Task: estimate the r2SCAN+U result for Na₂FeRhO₆ (space group P2₁/c).
Answer: formation energy -1.19 eV/atom

Task: estimate the r2SCAN+rVV10 result for BiScSnO5 (space group P21/m).
Answer: formation energy -2.38 eV/atom

Q: What does r2SCAN give for indium orthovanadate (space group I4₁/amd)?
A: The formation energy is -2.22 eV/atom.

In the lab, Al(H2PO4)3 (R3c) shows a density of 2.19 g/cm³ (hexagonal, anhydrous).
Task: estimate the r2SCAN+rVV10 result for Al(H₂PO₄)₃ (space group R3c).
Answer: calculated density 2.21 g/cm³, ΔE vs. competing phases 0 meV/atom and E_coh 4.84 eV/atom

Task: estimate the r2SCAN result for Ti₃CrC (space group P2/m) (remark: the magnetic order is undecided).
Answer: max. atomic moment 2.18 Bohr magnetons, magnetic polarization J 0.25 T, absolute spin polarisation at the Fermi level 52 % and ferromagnetic stabilization energy relative to the lowest competing magnetic order 0.0 meV per magnetic atom

Task: estimate the r2SCAN result for MnRu3Ge6 (space group P-4c2) (no spin).
Answer: calculated density 8.82 g/cm³, E_coh 4.70 eV/atom and Fermi-level density of states 0.779 per eV per atom

Task: estimate the r2SCAN result for SrMo₂O₅ (space group Pmma).
Answer: magnetic moment per atom 0.00 μ_B/atom

Q: What does r2SCAN+rVV10 give for PtRh2Se5 (space group P-1)?
A: The formation energy is -0.46 eV/atom.

Q: What does the RPA on formation and cohesion (on r2SCAN's orbitals) give for CaPdAs (space group Pnma) (remark: from grey As)?
A: The formation energy from exact exchange plus RPA correlation (EXX+RPA) is -0.98 eV/atom.

Task: estimate the r2SCAN+U+rVV10 result for Sn₂VO₆ (space group C2/m) (remark: the magnetic order is undecided).
Answer: max. atomic moment 0.89 Bohr magnetons, magnetic polarization J 0.11 T and ferromagnetic stabilization energy relative to the lowest competing magnetic order 0.0 meV per magnetic atom

Task: estimate the r2SCAN result for MgTi₄Mn₂ (space group I4/mmm).
Answer: max. atomic moment 3.57 Bohr magnetons, magnetic polarization J 0.00 T, absolute spin polarisation at the Fermi level 0.00 % and ferromagnetic stabilization energy relative to the lowest competing magnetic order -93 meV per magnetic atom

Q: What does r2SCAN give for ScRuGa2 (space group Fm-3m)?
A: The formation energy is -0.56 eV/atom.

Task: estimate the r2SCAN result for K₂SrRu₂O₇ (space group I4/mmm).
Answer: rigidity modulus 52 GPa and elastic modulus (E) 133 GPa

Task: estimate the PBEsol result for Mn₃Ti₈N₁₂ (space group C2/m).
Answer: magnetic moment per atom 0.38 μ_B/atom

When LiNO3 (R-3c) is measured, the density is 2.334 g/cm³ (specific gravity relative to water).
Task: estimate the r2SCAN result for lithium nitrate (space group P4₃32).
Answer: calculated density 1.37 g/cm³, ΔE vs. competing phases 42 meV/atom and E_coh 3.96 eV/atom

Q: What does r2SCAN give for FeIr (space group Pm-3m)?
A: The volume per atom is 13.3 Å3/atom.

Q: What does r2SCAN+rVV10 give for GeV₂S₅ (space group C2/m)?
A: The max. atomic moment is 1.86 Bohr magnetons, the magnetic polarization J is 0.00 T and the ferromagnetic stabilization energy relative to the lowest competing magnetic order is -46 meV per magnetic atom.

Task: estimate the r2SCAN result for Li2CrNbO4 (space group P63/mmc).
Answer: max. atomic moment 2.38 Bohr magnetons, magnetic polarization J 0.00 T and ferromagnetic stabilization energy relative to the lowest competing magnetic order -64 meV per magnetic atom

Task: estimate the r2SCAN result for ScCoSn (space group P4/nmm).
Answer: formation energy -0.46 eV/atom

Q: What does HSE06 give for K₃SmSb₂ (space group Ibam) (remark: 4f levels left out)?
A: The theoretical bandgap energy is 1.66 eV.

Task: estimate the r2SCAN result for Li2Mn2CoRhSb2 (space group P-4m2) (remark: the magnetic order is undecided).
Answer: magnetic moment per atom 1.01 μ_B/atom

Q: What does r2SCAN give for NiB₃ (space group P1̄)?
A: The magnetic moment per atom is 0.00 μ_B/atom.

In the lab, SrB4O7 (orthorhombic Pmn21) shows an optical gap of 10.33 eV (optical absorption edge).
Q: What does HSE06 give for strontium tetraborate (space group P4₁2₁2)?
A: The theoretical bandgap energy is 9.15 eV.

Q: What does r2SCAN give for a (101) slab of RbAg₂F₄ (space group P2₁/m)?
A: The workfunction is 5.16 eV.